Simulation summary

With r2SCAN meta-GGA, we obtain for Ba4Nb3O10 in I4/mmm a bulk modulus of 149 GPa.

Calculations on Ac2Ge2O7 in P21/c with r2SCAN meta-GGA yield an enthalpy of formation of -2.81 eV/atom.

Calculations on CaTa4O11 in P6322 with r2SCAN+U yield a G of 57 GPa and a Young's modulus of 155 GPa.

Calculations on the magnesium indium germanide Mg3In3Ge2 in P63/mcm, no. 193 with r2SCAN meta-GGA yield an enthalpy of formation of 0.00 eV/atom.

With r2SCAN meta-GGA, we obtain for Ba2Ru3O9 in I23 a magnetization M of 0.00 Bohr magnetons per atom.

With r2SCAN meta-GGA, we obtain for TaIr in Pmma a calculated band gap of 0.00 eV.

With r2SCAN meta-GGA, we obtain for titanium(IV) oxide(H) an enthalpy of formation of -3.26 eV/atom. As measured, TiO2 (phase not stated) has a formation enthalpy of -944.7 kJ/mol, or -3.264 eV/atom (298 K).

With r2SCAN meta-GGA, we obtain for (SF3)(BF4) in Pnma an average volume per atom of 13.3 Å³/atom. Measurements on it find a volume of 13.77 Å³/atom (diffraction).

With HSE06 hybrid DFT, we obtain for the bismuth indium sulfide BiInS3 in Pnma, no. 62 a calculated band gap of 2.26 eV. In experiments on BiInS3 (Pnma), the band gap is 1.3 eV (film, 500 nm, optical absorption).

Calculations on Mg3Be2N3F in P21/m with GW (G₀W₀@r2SCAN) yield a calculated band gap of 4.19 eV.

With the Boltzmann equation for a metal (r2SCAN, scaled by Ziman's formula, with PBEsol's spin-orbit correction), we obtain for the magnesium hafnium hydride MgHfH4 in R-3m, no. 166 (spin-orbit: if heavy) a ρ_ph(77 K) from Ziman's formula (r2SCAN, with any SOC correction) of 2.68 uOhm cm.

With HSE06 hybrid DFT, we obtain for Li2In3Si2Sb in Imm2, no. 44 a calculated band gap of 0.77 eV.

Calculations on the iron aluminum fluoride FeAlF6 in R-3, no. 148 (temperature: 300) with r2SCAN+U (remark: without scattering by spins) yield a largest principal value of the r2SCAN+U BTE lattice thermal conductivity tensor at 300 K of 11.54 W/(m·K), a κ_l,avg (300 K, isotopically pure, BTE, r²SCAN+U) of 9.18 W/(m·K), a lattice thermal conductivity along the a axis at 300 K from the Boltzmann transport equation with r2SCAN+U of 7.99 W/(m·K), a κ_lat,b (300 K, BTE, r²SCAN+U) of 7.99 W/(m·K) and a c-axis lattice thermal conductivity at 300 K from the Boltzmann transport equation with r2SCAN+U of 11.54 W/(m·K).

With r2SCAN meta-GGA, we obtain for Hf8C3N2 in C2/m, no. 12 a minimum over directions of the r2SCAN phonon-limited resistivity ρ at 300 K of 31.71 uOhm cm.

With r2SCAN+D4, we obtain for GaGeSe in R-3m, no. 166 a calculated minimum direct energy gap of 0.63 eV.

Calculations on the (10-10) facet of wurtzite aluminium nitride with r2SCAN+rVV10 yield a surface energy per unit area of 2.62 J m-2.

With r2SCAN meta-GGA, we obtain for HfSn6S8 in Fm-3m a calculated Kane parameter E_p for the transition across the lowest direct bandgap of 2.36 eV.

With r2SCAN, with independent particles, we obtain for NbO in Pm-3m an extinction coefficient κ of the film at a wavelength of 193 nm of 1.67, a real part of the film's complex refractive index at 193 nm of 1.63 and a thickness giving an optical density (OD) of 3 at a wavelength of 193 nm of 65 nm.

Calculations on the magnesium gallium oxide Mg9GaO8 in P-3m1, no. 164 with r2SCAN meta-GGA yield a magnetization M of 0.00 Bohr magnetons per atom.

Calculations on the (0001) surface of Mg2Ti3C2O3 in R-3m with r2SCAN meta-GGA yield a surface energy per unit area of 1.72 J m-2.

Calculations on Si3BC3P in R3m, no. 160 with GW (G₀W₀@r2SCAN) yield a calculated band gap of 1.93 eV.

With r2SCAN, for one domain at 0 K, we obtain for the scandium aluminum nitride ScAlN2 in Pna21, no. 33 a magnitude of the longitudinal piezoelectric coefficient d_33 along c of 47.4 pC/N.

With r2SCAN meta-GGA, we obtain for the lithium titanium nitride LiTi3N4 in Pm-3m, no. 221 (spin-orbit: if heavy) a line resistivity at 8 nm linewidth and 300 K (square cross-section, r2SCAN with any spin-orbit coupling correction) of 32.2 uOhm cm.

With HSE06 hybrid DFT, we obtain for Lu4SnGe2O12 in C2/m, no. 12 a magnetization M of 0.00 Bohr magnetons per atom.

With r2SCAN meta-GGA, we obtain for CaZr(BO3)2 in R-3 an enthalpy of formation of -3.17 eV/atom.

Calculations on the nickel manganese oxide NiMnO2 in R-3m, no. 166 (temperature: 300) with r2SCAN+U (remark: without scattering by spins) yield a largest principal value of the r2SCAN+U BTE lattice thermal conductivity tensor at 300 K of 19.80 W/(m·K), a κ_l,avg (300 K, isotopically pure, BTE, r²SCAN+U) of 18.50 W/(m·K), a lattice thermal conductivity along the a axis at 300 K from the Boltzmann transport equation with r2SCAN+U of 17.52 W/(m·K), a κ_lat,b (300 K, BTE, r²SCAN+U) of 17.52 W/(m·K) and a c-axis lattice thermal conductivity at 300 K from the Boltzmann transport equation with r2SCAN+U of 19.80 W/(m·K).

With r2SCAN meta-GGA, we obtain for the (115) surface of CaAg4Al8Si in P4mm a surface energy per unit area of 1.11 J m-2.

With r2SCAN meta-GGA, we obtain for Cr2BeSi3 in P3112 an enthalpy of formation of -0.17 eV/atom.

With r2SCAN+U, we obtain for HoNiO3 in P21/c an enthalpy of formation of -2.55 eV/atom.

Calculations on the palladium platinum telluride PdPtTe2 in P-3m1, no. 164 (spin-orbit: if heavy) with Eliashberg theory (on r2SCAN's linear response, with PBEsol's spin-orbit correction) yield a superconducting transition temperature from isotropic Eliashberg theory of 3.2 K, an anisotropic Eliashberg Tc with the r2SCAN functional (incl. SOC correction, if any) of 3.3 K, a λ_e-ph of 0.79, an Allen-Dynes logarithmic average frequency ω_ln (r2SCAN, any SOC correction included) of 8.1 meV, a r2SCAN electronic specific heat coefficient γ, including any spin-orbit correction of 8.36 mJ/(mol K²) and a r2SCAN London penetration depth λ_L in the clean limit, including any SOC correction of 54 nm.

With r2SCAN meta-GGA, we obtain for the yttrium aluminum silicide YAlSi in Cmcm, no. 63 a magnetization M of 0.00 Bohr magnetons per atom.

Calculations on thallium arsenic selenide (Tl3AsSe3) in R3m, no. 160 with r2SCAN+rVV10 yield a mass density of 7.38 g/cc, a decomposition energy ΔE_d (compound minus competing phases) of 88 meV per atom and a cohesive energy of 2.89 eV/atom. As measured, Tl3AsSe3 (R3m) has a density of 7.7 g/cm³.